SbNS2Cl6 (Immm): theory against experiment

Volume: lab: 26.22 Å³/atom (diffraction) | calculated: rVV10 25.39 Å³/atom; r2SCAN+rVV10 25.2 Å³/atom; PET-OMat-S+D3(BJ) (machine-learned potential) 25.43 Å³/atom; r2SCAN+D4 25.73 Å³/atom; HSE06+D3 27.36 Å³/atom; PET-OMAD-S+D3(BJ) (machine-learned potential) 23.75 Å³/atom; r2SCAN+D3(BJ) 25.34 Å³/atom; PBEsol+D3 24.44 Å³/atom; rev-vdW-DF2 25.51 Å³/atom